- rhombohedral CrCl3 (space group R-3): r2SCAN+rVV10 net magnetic moment μ 0.75 Bohr magnetons per atom; vs observed: saturation moment per atom 0.75 μB (rhombohedral low-temperature phase, in a saturating field, 2 K, magnetization)
- In4NPAs2 (space group P-42m): mTASK near-Fermi-level density of states (DOS, window half-width ≈ 0.4 eV) 0.080 states/eV per atom
- NbSn₂S₆ (space group C2/m): HSE06+D3(BJ) (remark: doubtful: it includes the strain energy of another functional's geometry) enthalpy of formation -0.74 eV atom⁻¹
- BiAs3S6 (space group P21/m): r2SCAN+rVV10 computed maximum gap around the Fermi energy 0.992 eV, computed E_LUMO − E_HOMO 0.992 eV
- Ca₂LaSe₃ (space group P3̄m1), neutral interstitial boron, 24-atom simulation cell, with respect to the elemental phases: r²SCAN E_f 2.95 eV
- Nb₄W₃Mo₄ (space group C2/m), (110) slab, 4.4 Å thick film: r2SCAN+SOC E_vac − E_F 4.22 eV
- fluorite-type NiSi₂, cobalt dopant on a silicon site, substituted fraction x = 1/32: r²SCAN (remark: doubtful: a label or description may not fit the structure that was computed) average distance from the dopant site to its 4 nearest neighbors 2.492 Å
- FeF₂, (001)-oriented slab, about 10 Å thick, with chlorine in place of the outermost fluorine: HSE (remark: doubtful: the result may owe much to the strain of another method's geometry) EA 3.66 eV
- CdSnP₂ chalcopyrite, bismuth dopant on a phosphorus site, substituted fraction x = 1/16: r²SCAN ΔE_sub 0.96 eV
- WTi₃O₈ (space group C2/m), neutral oxygen-site vacancy (site 1 of 3), 36-atom host supercell: HSE near-Fermi-level density of states (DOS, window half-width ≈ 0.4 eV) 0.119 states/eV per atom, spin polarisation near the Fermi level 41.05 %, total spin magnetic moment of the cell 2 μ_B, largest local spin magnetic moment μ_spin 0.556 μ_B
- ordered AlAs₀.₁₂₅P₀.₃₇₅Sb₀.₅ (space group R3̄m): r²SCAN near-Fermi-level density of states (DOS, window half-width ≈ 0.4 eV) 0.319 states/eV per atom, Al₂AsSb–Al₂PSb mixing energy (R3̄m endmembers as reference) 2.904 meV atom⁻¹
- Hf2ZrTiS8 (space group P3m1), neutral S vacancy (site 8 of 8), 36-atom cell, from the pure elements: r2SCAN-L (remark: doubtful: it includes the strain energy of another functional's geometry) E_f 4.23 eV
- NaDySe₂ (space group R3̄m), (112̄0) slab, 4.1 Å thick film: GGA-PBEsol net magnetic moment μ 1.25 Bohr magnetons per atom
- CuNiV₂O₇ (space group Cc): HSE computed band gap 3.05 eV
- AlBiTaNbO₈ (space group P2): r²SCAN enthalpy of formation -2.69 eV atom⁻¹
- MgGa₅O₈ (space group F4̄3m): GFN1-xTB (tight binding) bulk modulus K 112 GPa
- Y4TaN5 (space group I4), As substituting for N (6-fold site), 1 in 20: GGA-PBEsol ΔE_sub 3.46 eV
- Ti₃Rh₄Au (space group R3̄m), neutral gold on the rhodium site (11-fold site), 32-atom simulation cell, with respect to the elemental phases: HSE (remark: doubtful: it includes the strain energy of another functional's geometry) E_f 1.82 eV
- AuInSn (space group F4̄3m), zinc dopant on an indium site, substituted fraction x = 1/8: r2SCAN+D3(BJ) (remark: doubtful) near-Fermi-level density of states (DOS, window half-width ≈ 0.4 eV) 0.290 states/eV per atom
- Pd5AgSn3 (space group P63/mcm): HSE12s computed band gap 0.00 eV
- Sc₃ZrPd₂ (space group P4/mmm): PET-OMat-S (machine-learned potential) (remark: without LO-TO splitting) highest Γ-point phonon frequency 237 cm^-1
- ordered GaTe₀.₃₇₅Se₀.₆₂₅ (space group Pm), neutral interstitial copper, 32-atom simulation cell, with respect to the elemental phases: r2SCAN+rVV10+SOC (remark: doubtful: it includes the strain energy of another functional's geometry) E_f 1.84 eV
- HgAsP (space group R3m): r²SCAN (remark: doubtful) harmonic average of the effective mass of holes over crystal directions 0.323 mₑ
- RhIn₂ (space group Fm3̄m): WC+SOC near-Fermi-level density of states (DOS, window half-width ≈ 0.2 eV) 0.526 states/eV per atom, average Fermi velocity 8.204 10⁵ m/s
- Hf₂CSi (space group P6₃/mmc): GGA-PBEsol lattice constant a 3.239 Å, cell parameter along the c axis 13.34 Å
- SiO2 (space group P6322), Fe substituting for Si, 1 in 12: r²SCAN total spin magnetic moment of the cell 4 μ_B, largest local spin magnetic moment μ_spin 3.450 μ_B
- BiSeI (space group P21/m), Te substituting for I, 1 in 8: HSE06+D3(BJ) (remark: doubtful: a missing or small moment may come from starting with too little spin, or none) computed maximum gap around the Fermi energy 1.586 eV, total spin magnetic moment of the cell 0.000 μ_B, largest local spin magnetic moment μ_spin 0.000 μ_B; vs observed: undoped BiSeI (SbSI type, Pnma): band gap 1.32 eV
- Ru₂Co₃Al₅ (space group P4/mmm), (110) slab, 8.2 Å thick film: HSEsol (remark: doubtful: it includes the strain energy of another functional's geometry) surface energy per unit area 2.68 J/m2
- Ga₇Te₁₀ (space group R32), bismuth dopant on a tellurium site (site 3 of 5), substituted fraction x = 1/20: HSE computed maximum gap around the Fermi energy 1.639 eV, computed E_LUMO − E_HOMO 0.000 eV
- Bi2MoO6 (space group P42/mnm), P substituting for Bi, 1 in 8: HISS computed maximum gap around the Fermi energy 2.201 eV, computed E_LUMO − E_HOMO 2.201 eV; vs observed: undoped Bi2MoO6 (aurivillius, Pca21): band gap 2.7 eV
- ZrSnS₂Se₂ (space group Cm): LDA near-Fermi-level density of states (DOS, window half-width ≈ 0.2 eV) 0.222 states/eV per atom
- CoAg₃Zn₄ (space group P4/mmm), (110) slab, 6.0 Å thick film: MACE-MPA-0 (machine-learned potential) surface energy per unit area 0.99 J/m2